Calculated properties

Q: What does r2SCAN give for AlLiSe2 (space group Pna2_1, No. 33)?
A: The lattice thermal conductivity κ_a at 300 K from r2SCAN BTE calculations is 8.97 W/(m·K), the b-axis κ_l at T = 300 K obtained by solving the BTE with the r²SCAN functional is 8.54 W/(m·K), the κ_L along c at 300 K (r2SCAN-BTE) is 9.81 W/(m·K), the phonon MFP at 50% of cumulative κ_L at 300 K from the Boltzmann transport equation with r2SCAN is 160.8 nm, the r2SCAN-BTE orientationally averaged lattice thermal conductivity at 300 K in the isotopically pure limit is 9.54 W/(m·K) and the relative weight of four-phonon processes in the scattering of heat-conducting phonons at 300 K (r2SCAN Boltzmann transport) is 11.5 %.

Q: What does rev-vdW-DF2 give for ZrNa2N2 (space group P-3m1, No. 164)?
A: The calculated E_gap is 0.00 eV.

Q: What does r2SCAN give for BeMo2B (space group Amm2, No. 38)?
A: The net spin moment is 0.00 Bohr magnetons per atom.

Q: What does r2SCAN give for W3B2 (space group I4_1/amd, No. 141)?
A: The calculated E_gap is 0.00 eV.

Task: estimate the r2SCAN+rVV10 result for In2S5 (space group C2/m, No. 12).
Answer: net spin moment 0.00 Bohr magnetons per atom

Q: What does HSE06 give for Ac2Sr3Ge4 (space group P2_1/c, No. 14)?
A: The calculated direct gap E_g^dir is 0.80 eV.

Task: estimate the Boltzmann equation in r2SCAN result for KYSiS4 (space group P21).
Answer: Wigner coherence term as a fraction of the total lattice thermal conductivity at 300 K (r2SCAN, Boltzmann transport) 12.99 %, ratio of κ_L in the most conductive direction to that in the least conductive at 300 K (Boltzmann transport, r²SCAN) 2.83, minimum over directions of the r2SCAN lattice thermal conductivity (LTC) at 300 K 0.534 W/(m·K), mean fractional phonon linewidth at T = 300 K from r²SCAN Boltzmann transport calculations 2.82 % and κ_l,avg (300 K, phonon BTE, r2SCAN) 1.16 W/(m·K)

Q: What does HSE06, on the structure from r2SCAN+U, of the electrons alone, at long wavelengths give for Li4Mn3FeB4O12 (space group P1, No. 1)?
A: The birefringence is 0.046 and the optical refractive index is 1.732.

Experimentally, LaGaO3 (Pnma) has a band gap of 4.4 eV.
Task: estimate the HSE06 result for orthorhombic LaGaO3 (space group Pnma).
Answer: calculated E_gap 5.45 eV

Q: What does HSE06 give for Ce2Si2O7 (space group P2_1/c, No. 14)?
A: The calculated direct gap E_g^dir is 4.36 eV.

Q: What does r2SCAN give for the (10-17) surface of ScKTe2 (space group R-3m, No. 166)?
A: The surface energy γ is 0.33 J/m².

Q: What does HSE06+D3 give for IrTe6Cl3 (space group R-3c, No. 167)?
A: The calculated E_gap is 1.66 eV.

Task: estimate the r2SCAN result for the (150) surface of CaCuGa4 (space group Cmcm).
Answer: E_vac − E_F 3.91 eV

Q: What does r2SCAN give for RhAg6F12 (space group R-3, No. 148)?
A: The crystal density is 5.88 g/cm³, the energy above the convex hull of competing phases is -14 meV per atom, the cohesive energy per atom is 3.16 eV/atom and the total DOS at the Fermi energy is 0.30 per eV per atom.

When TiMgO3 (geikielite, R-3) is measured, the band gap is 3.7 eV.
Q: What does HSE06 give for LiNbO3-type TiMgO3?
A: The calculated E_gap is 5.18 eV.

Q: What does r2SCAN give for Al3Co20B6 (space group Fm-3m, No. 225)?
A: The shear modulus G is 109 GPa and the tensile modulus is 280 GPa.

Task: estimate the TASK result for AgCd2InS4 (space group Cm).
Answer: calculated TASK band gap indirectness (E_dir − E_g) 0.00 eV

Task: estimate the r2SCAN result for Pa3Ba5O12 (space group P-62m, No. 189) (remark: the magnetic order is undecided).
Answer: net spin moment 0.05 Bohr magnetons per atom

Q: What does r2SCAN+rVV10 give for Sn2BeCaAs4 (space group I-4, No. 82)?
A: The ΔE_f is -0.32 eV/atom.

Q: What does r2SCAN give for Eu2SiO4 (space group P21/c) (remark: without LO-TO splitting)?
A: The highest Γ-point phonon frequency is 951 1/cm.

Task: estimate the r2SCAN result for the (201) surface of BeSr2Si2O7 (space group P-42_1m, No. 113).
Answer: E_vac − E_VBM 5.66 eV

Task: estimate the r2SCAN result for Nb15K4O24 (space group C2/m, No. 12).
Answer: ΔE_f -2.49 eV/atom

Task: estimate the r2SCAN+U result for Mn(BF4)F (space group C2/c).
Answer: highest magnetic moment on any atom 4.12 Bohr magnetons, μ_0M_s 0.00 T and min(E_non-FM) − E_FM -10 meV per magnetic atom

Task: estimate the G0W0 with spin-orbit coupling result for In2AsP (space group P-4m2).
Answer: calculated E_gap 0.74 eV